## Nowotny–Juza LiMgAs
DFT-HSE06 results
net magnetization: 0.00 μB per atom

## Ba2AgO3 (space group Immm, No. 71)
DFT-r2SCAN results
net magnetization: 0.00 μB per atom

## LaTiAs2 (space group P-3m1)
r2SCAN+rVV10 results
ρ_calc: 5.99 g/cm³
cohesion energy: 5.02 eV atom⁻¹
electronic DOS g(EF): 0.271 per eV per atom

## CoNi7 (space group P-6m2, No. 187)
DFT-r2SCAN results
bulk modulus: 219 GPa

## Sr2Fe3PoO6 (space group I-42m)
DFT-r2SCAN results
formation energy per atom: -2.03 eV atom⁻¹

## ThPt3B2 (space group Cmmm, No. 65), NM calculation
DFT-r2SCAN results
formation energy per atom: -0.52 eV atom⁻¹

## La2HfO4 (space group Pnma, No. 62)
DFT-r2SCAN results
net magnetization: 0.00 μB per atom

## Ti2VRu6SnGe2 (space group I4/mmm, No. 139)
DFT-PBEsol results
bulk modulus: 246 GPa

## ScZrNi2 (space group Fm-3m, No. 225)
DFT-PBEsol results
ρ_calc: 6.76 g/cm³
energy relative to competing phases: 53 meV per atom
electronic DOS g(EF): 0.84 per eV per atom

## ZrOsB4 (space group Pbam)
DFT-r2SCAN results
formation energy per atom: -0.57 eV atom⁻¹

## CsCuTe3Se (space group P212121, No. 19)
r2SCAN+rVV10 results
calculated band gap: 0.97 eV

## ScSe2 (space group C2/m, No. 12)
DFT-r2SCAN results
ρ_calc: 4.59 g/cm³
energy relative to competing phases: 58 meV per atom
cohesion energy: 4.61 eV atom⁻¹

## TiNb (space group P-3c1, No. 165)
DFT-r2SCAN results
net magnetization: 0.00 μB per atom

## CoAs (space group P4/nmm, No. 129)
r2SCAN+rVV10 results
formation energy per atom: 0.00 eV atom⁻¹
experimental value: CoAs (Pnma): formation enthalpy -40.6 kJ/mol (298.15 K)

## S (space group R-3)
HSE06+D3 results
atomic volume: 22.4 Å^3/atom
experimental value: volume 24.10 Å³/atom (diffraction)

## Ba3YN3 (space group P21/c, No. 14)
DFT-r2SCAN results
ρ_calc: 5.43 g/cm³
energy relative to competing phases: 111 meV per atom
cohesion energy: 4.41 eV atom⁻¹

## CaLa2IrO6 (space group P-1)
DFT-r2SCAN results
atomic volume: 13.8 Å^3/atom

## PdNbO4 (space group P21/c, No. 14)
DFT-r2SCAN results
largest site-resolved magnetic moment: 0.56 Bohr magnetons
saturation magnetization: 0.00 T
energetic preference for ferromagnetism over the lowest-lying alternative ordering: -20 meV per magnetic atom

## CuSi3 (space group Cmmm, No. 65)
DFT-r2SCAN results
formation energy per atom: 0.05 eV atom⁻¹

## TiGeO2 (space group Pmmn, No. 59)
r2SCAN+U results
ρ_calc: 4.64 g/cm³
energy relative to competing phases: 236 meV per atom
electronic DOS g(EF): 0.19 per eV per atom

## HfFeZn2 (space group R3m)
DFT-r2SCAN results
atomic volume: 15.1 Å^3/atom

## CoSbO3 (space group P4/nmm)
r2SCAN+U+rVV10 results
net magnetization: 0.00 μB per atom

## Co5Ga8 (space group I-43m, No. 217)
DFT (LDA) results
ρ_calc: 9.05 g/cm³
energy relative to competing phases: 158 meV per atom
electronic DOS g(EF): 0.70 per eV per atom

## NaMgScWO6 (space group P21)
DFT-r2SCAN results
ρ_calc: 5.73 g/cm³
energy relative to competing phases: 21 meV per atom
cohesion energy: 6.04 eV atom⁻¹